Calculated properties

When BaCa2P2 (P-3m1) is calculated with PBEsol, the volume is 30 Å3/atom.
When D022-Al3Mg (I4/mmm, #139) is calculated with AM05, the volume is 17 Å3/atom.
When NbTaHfC3 (Imm2, #44) (-0.5% [100] uniaxial strain) is calculated with HSE06, the volume is 11 Å3/atom.
When YNaSSe (R3m, #160) is calculated with LDA, the volume is 23 Å3/atom.
When cobalt metaphosphate (P-31m, #162) is calculated with HSE06 (remark: not the ground state), the volume is 9 Å3/atom. In the lab, CoP2O6 (C2/c) shows a volume of 11.84 Å³/atom (diffraction).
We ran PBEsol+D3(BJ) on boron monoselenide (R-3m, #166) and found that its volume is 15 Å3/atom.
When MnGe2I6 (C2/m, #12) is calculated with rVV10, the volume is 36 Å3/atom.
We ran rev-vdW-DF2 on GaRuSr2 (R3m, #160) and found that its volume is 32 Å3/atom.
We ran PET-OMat-S (machine-learned potential) on RuTi6Te2 (P-62m, #189) and found that its volume is 18 Å3/atom.
When Cu3Ir4Ge2 (P-3m1) is calculated with r2SCAN, the volume is 13 Å3/atom.
We ran PBEsol on GaIn2YN4 (P-42m, #111) and found that its volume is 15 Å3/atom.
When NiCu2Y6Mg3 (Cmmm, #65) is calculated with vdW-DF3-opt1, the volume is 23 Å3/atom.